First-principles data

hexagonal CrVS4 in P-6m2, neutral S vacancy (next to 3 V), 24-atom host supercell by PBE+D3(BJ) (remark: doubtful) → net spin magnetisation per cell 0.000 μB
monoclinic Sn2Si2Ge3C(010) in Cm, 5.8 Å thick film by DFT-PBE → mean nearest-neighbor separation 2.238 Å, distance between the top and bottom atomic planes of the slab 4.887 Å, minimum distance between any two atoms 1.835 Å
tetragonal Ga2AlAsSb2 in I-4m2 by PBE+D3(BJ) → calculated energy gap 0.0 eV
NiAs-type SnCu by PBE+D3(BJ) (remark: doubtful: it includes the strain energy of another functional's geometry) → ΔEf 0.0 eV/atom
tetragonal Co2NiCu in I4/mmm by DFT-PBEsol → D(E) averaged from about 0.2 eV below to about 0.2 eV above EF 1.161 states/eV per atom, average band velocity magnitude at EF 2.663 10⁵ m/s, spin polarization around the Fermi energy -71.90 %, largest local spin magnetic moment μ_spin 1.662 μB
orthorhombic ordered W0.5Mo0.5(010) in Cmmm, 4.4 Å thick film by DFT-PBE → D(E) averaged from about 0.2 eV below to about 0.2 eV above EF 1.016 states/eV per atom
monoclinic ordered InTe0.5Se0.5 in Cm, two-dimensional crystal, 2 layers thick by r²SCAN+D3(BJ) → mean nearest-neighbor separation 2.710 Å, thickness t measured between outermost atomic centres 14.48 Å, mean layer spacing 8.781 Å
cubic Li3Zn in Fm-3m, Bi dopant on a Zn site, 1 in every 8 substituted by rSCAN → D(E) averaged from about 0.4 eV below to about 0.4 eV above EF 0.371 states/eV per atom
B27 TiSi by DFT-PBE (remark: doubtful: it includes the strain energy of another functional's geometry) → ΔEf -0.8 eV/atom; vs observed: formation enthalpy = -39.2 kcal/mol (298 K)
β-K2CO3 in C2/c, B substituting for C, 8.33% B by DFT (LDA) → calculated widest band gap in the vicinity of the Fermi level 3.627 eV, calculated energy gap between occupied and unoccupied states 0.084 eV
monoclinic ordered YSc0.5In0.5N2 in Cm by DFT-PBE (remark: without LO-TO splitting) → highest Γ-point phonon frequency 570 1/cm
monoclinic ordered In0.5Ga0.5Sb(010) in Cm, 11.4 Å thick film by r²SCAN+D3(BJ)-ATM (remark: doubtful: it includes the strain energy of another functional's geometry) → γ_surf 0.5 J m⁻²
orthorhombic Ga3P2As(100) in Imm2, 5.8 Å thick film by HSE06@PBE → conduction band minimum below the vacuum level 4.7 eV
trigonal ZrWS3Se in P3m1, Re dopant on a W site, 1 in every 4 substituted by DFT-PBE (remark: doubtful: the average over energy may be far from the value at the Fermi level itself, and can even change the other way) → D(E) averaged from about 0.4 eV below to about 0.4 eV above EF 0.294 states/eV per atom
monoclinic Al11GeH36 in C2/m by DFT-PBE (remark: doubtful: the moment doesn't fit the electron count, so bands are partly filled on this k-mesh) → largest local spin magnetic moment μ_spin 0.046 μB
monoclinic ordered Ge0.5Si0.5O2 in Pc by HSE06@PBE → calculated widest band gap in the vicinity of the Fermi level 6.451 eV, calculated energy gap between occupied and unoccupied states 6.451 eV
orthorhombic ordered GaAs0.2Sb0.8(100) in Imm2, 4.3 Å thick film by WC → ionization potential 4.9 eV
hexagonal Zr3C2N(10-10) in P6322, 4.9 Å thick film by DFT-PBEsol → mean nearest-neighbor separation 2.138 Å, distance between the top and bottom atomic planes of the slab 3.131 Å, minimum distance between any two atoms 2.072 Å
triclinic PtRh2Co3 in P1 by DFT (r2SCAN) → total magnetic moment per atom 1.4 μB/atom
1T-NiTe2 by MS2 (remark: doubtful: it includes the strain energy of another functional's geometry) → ΔEf -0.3 eV/atom; vs observed: formation enthalpy = -21 kcal/mol, or -0.304 eV/atom (298 K)
TaSnSe4 in P-3m1 by PBE+D3(BJ) → lattice parameter a 3.646 Å, length of lattice vector c 12.15 Å
tetragonal CaHfCd6 in P4/mmm by DFT-PBEsol → lattice parameter a 6.205 Å, length of lattice vector c 4.516 Å
orthorhombic Si2CGe in Pmn21, B dopant on a C site, B doping level: 25% by TPSS → D(E) averaged from about 0.4 eV below to about 0.4 eV above EF 0.098 states/eV per atom
δ-TiH2(110), 6.2 Å thick film by RPBE → D(E) averaged from about 0.2 eV below to about 0.2 eV above EF 0.612 states/eV per atom
triclinic NbTa2VSe8 in P-1 by DFT (r2SCAN) (remark: not the ground state) → ΔEf -0.8 eV/atom
monoclinic YLuCl6 in C2, two-dimensional crystal, 4 layers thick by r²SCAN+D3(BJ)-ATM → cleavage energy Ecl 0.1 J m⁻²
SnSi2Ge3 in P3m1, (11-20) surface, 8.1 Å film, hydrogen-capped by DFT-PBE → calculated energy gap 1.2 eV
trigonal ordered Ga0.5Al0.5N(11-20) in P3m1, 9.4 Å thick film by hybrid DFT (HSE06) → calculated energy gap 3.6 eV
orthorhombic ordered In0.5Ga0.5P(100) in Pmn21, 8.0 Å thick film by HSEsol → calculated energy gap 2.4 eV; vs observed: bulk In0.5Ga0.5P (alloy, F-43m): band gap = 1.9 eV (295 K)
alpha-SnSe, two-dimensional crystal, 2 layers thick by DFT (LDA) → conduction band minimum below the vacuum level 3.9 eV; vs observed: SnSe (orthorhombic (GeS-type, Pnma)): electron affinity = 4.03 eV ((100) face, photoemission plus optical absorption)
Al, In substitutional, In doping level: 12.5% by DFT-PBEsol → D(E) averaged from about 0.4 eV below to about 0.4 eV above EF 0.412 states/eV per atom
hcp Ni by DFT (LDA) (remark: doubtful) → average band velocity magnitude at EF 1.982 10⁵ m/s